Simulation summary

vdW-DF-cx predicts that rock-salt ytterbium monoselenide has a formation energy of -2.01 eV per atom. In the lab, YbSe (Fm-3m) shows a formation enthalpy of -443.9 kJ/mol (298 K, mean of second and third law, EuSe thermal functions used, Knudsen weight loss). AM05 gives A15 V3Ge (Pm-3n) a formation energy of -0.40 eV per atom. In the lab, it shows a formation enthalpy of -141.2 kJ/mol, or -0.3659 eV/atom (cubic, 298 K). HSE06 hybrid DFT predicts that potassium hydroxide (P2_1/c) has a formation energy of -1.35 eV per atom. Measurements on KOH (P21/m) find a formation enthalpy of -424.8 kJ/mol (298 K). optB86b-vdW predicts that zircon-type ScPO4 (I41/amd) has a formation energy of -3.06 eV per atom. r2SCAN+D4 gives B6 Ca10 Ge16 O51 (Pba2) a formation energy of -2.47 eV per atom. MS2 gives rutile germania a formation energy of -1.76 eV per atom. Measurements on GeO2 (P42/mnm) find a formation enthalpy of -2.004 eV/atom (298.15 K). LAK predicts that molybdenum borocarbide (Cmcm) has a formation energy of -0.21 eV per atom. rev-vdW-DF2 gives cubic Laves phase HoPt2 a formation energy of -1.13 eV per atom. vdW-DF2 gives TmPt3 (Pm-3m) a formation energy of -1.11 eV per atom. Measurements on TmPt3 (Pm-3m) find a formation enthalpy of -364 kJ/mol (give or take 0.022, by direct synthesis calorimetry). r2SCANh predicts that barium magnesium tantalate (P-3m1) has a formation energy of -3.32 eV per atom. r2SCAN+D4 gives hexagonal tantalum disilicide a formation energy of -0.49 eV per atom. In experiments on it, the formation enthalpy is -28.5 kcal/mol (hexagonal, 298 K). PET-OMat (a learned potential that was trained on PBE), at its own relaxed structure and not DFT's predicts that L12 ThRh3 has a formation energy of -0.69 eV per atom. In experiments on it, the formation enthalpy is -241 kJ/mol (high-temperature direct synthesis calorimetry). rev-vdW-DF2 predicts that ordered GaSn0.5Ge0.5S3 (Fdd2) has a formation energy of -0.53 eV per atom. SCAN gives KB3O5 (P21/c) a formation energy of -2.62 eV per atom. When K2B6O10 (phase not stated) is measured, the formation enthalpy is -1107.4 kcal/mol (polycrystal, 298 K, solution calorimetry). optB88-vdW predicts that matlockite-type barium chloride fluoride (P4/nmm) has a formation energy of -3.59 eV per atom. SCAN predicts that Zr2Ga (I4/mcm) has a formation energy of -0.57 eV per atom. As measured, it has a formation enthalpy of -160 kJ/mol, or -0.553 eV per atom (give or take 0.022, by direct synthesis calorimetry). HSE06 hybrid DFT predicts that Mg3 N4 Si1 Sr1 (I4_1/a) has a formation energy of -1.05 eV per atom. r2SCAN+D3 gives α-magnesium bismuthide (P-3m1) a formation energy of -0.32 eV per atom. Measurements on Mg3Bi2 (P-3m1) find a formation enthalpy of -30.3 kcal/mol, or -0.263 eV/atom (298 K). OFR2 gives thallium arsenic selenide (R3m) a formation energy of -0.33 eV per atom. B3LYP predicts that Fe3Al (Fm-3m) has a formation energy of -0.12 eV per atom. In experiments on Fe3Al (Fm-3m), the formation enthalpy is -78 kJ/mol, or -0.202 eV/atom (assessed experimental data). vdW-DF2 predicts that spinel cadmium chromium sulfide has a formation energy of -0.83 eV per atom. DFT (PBE) predicts that epsilon-Cu3Sn (Cmcm) has a formation energy of 0.01 eV per atom. In the lab, Cu3Sn (phase not stated) shows a formation enthalpy of -8 kcal/mol, or -0.087 eV/atom (298 K). HSE06 hybrid DFT gives sphalerite zinc telluride a formation energy of -0.62 eV per atom. In experiments on it, the formation enthalpy is -119.3 kJ/mol (298 K). HSE06+D3 gives cubic lithium sulfide a formation energy of -1.57 eV per atom. In experiments on Li2S (Fm-3m), the formation enthalpy is -1.54 eV/atom (cubic).